DFT (PBE) predicts that Sn₂HfBa₃O₉ [P4/mmm, No. 123] has a formation enthalpy of -2.56 eV/atom.
SevenNet-0 (machine-learned potential) gives In₂CdSiO₄ [P-3m1, No. 164] (remark: doubtful: it includes the strain energy of another functional's geometry) a formation enthalpy of -1.11 eV/atom.
MACE-MPA-0 (machine-learned potential) predicts that AuCeSb₂ [P4/nmm, No. 129] has a formation enthalpy of -0.71 eV/atom.
vdW-DF-cx gives O3-type sodium cobalt oxide (remark: doubtful: it includes the strain energy of another functional's geometry) a formation enthalpy of -1.51 eV/atom.
SevenNet-0+D3(BJ) (machine-learned potential) predicts that GeSiO₄ [Imm2, No. 44] has a formation enthalpy of -2.19 eV/atom.
PBE+U gives TmNiO3 [Pnma] a formation enthalpy of -2.54 eV/atom.
DFT (PBEsol) predicts that NbRuSr₂O₆ [P4/mmm, No. 123] has a formation enthalpy of -2.49 eV/atom.
DFT (PBEsol) predicts that NiAl₂Li₃O₆ [C2/m, No. 12] has a formation enthalpy of -2.34 eV/atom.
DFT (r2SCAN) predicts that ZnCuPb₂O₄ [P4/mmm, No. 123] has a formation enthalpy of -0.97 eV/atom.
PET-OMAD-S (machine-learned potential) gives VMo4Si10 [I4/mmm] a formation enthalpy of -0.59 eV/atom.
SevenNet-l3i5 (machine-learned potential) predicts that cubic barium bismuthate [Fm-3m, No. 225] has a formation enthalpy of -1.81 eV/atom.
DFT (PBEsol) predicts that Au₄Th₃ [R-3, No. 148] has a formation enthalpy of -0.66 eV/atom.
DFT (PBEsol) gives ZnCdSe₂ [R3m, No. 160] a formation enthalpy of -0.59 eV/atom.
MACE-MPA-0 (machine-learned potential) gives HfTi2N3 [I4/mmm] a formation enthalpy of -1.78 eV/atom.
rev-vdW-DF2 predicts that Pb₂TeS [P4/mmm, No. 123] has a formation enthalpy of -0.49 eV/atom.
DFT (r2SCAN) gives Ag4STe [R-3m] a formation enthalpy of -0.05 eV/atom.
PET-OMAD-S (machine-learned potential) predicts that L12 Pd₃Sc [Pm-3m, No. 221] has a formation enthalpy of -0.86 eV/atom.
PET-OMat-S (machine-learned potential) gives InTiBaSi₂ [Cmmm, No. 65] a formation enthalpy of -0.17 eV/atom.
DFT (PBE) predicts that Pt2NiGe2 [Amm2] has a formation enthalpy of -0.37 eV/atom.
DFT (PBE) predicts that TiAl₂SrO₆ [P4/mmm, No. 123] has a formation enthalpy of -2.61 eV/atom.
Measurements on Bi2WO6 (Pca21) find a formation enthalpy of -1441 kJ/mol (oxide-melt solution calorimetry). DFT (PBE) gives Bi2WO6 [Cmce] (remark: doubtful: it includes the strain energy of another functional's geometry) a formation enthalpy of -1.66 eV/atom.
DFT (PBE) gives RuSnSe₄ [Cmmm, No. 65] a formation enthalpy of -0.06 eV/atom.
DFT (PBE) predicts that Co₁₂Lu₂P₇ [P-6, No. 174] has a formation enthalpy of -0.82 eV/atom.
DFT (PBE) predicts that Fe₂HfC [Fm-3m, No. 225] (remark: doubtful: it includes the strain energy of another functional's geometry) has a formation enthalpy of 0.85 eV/atom.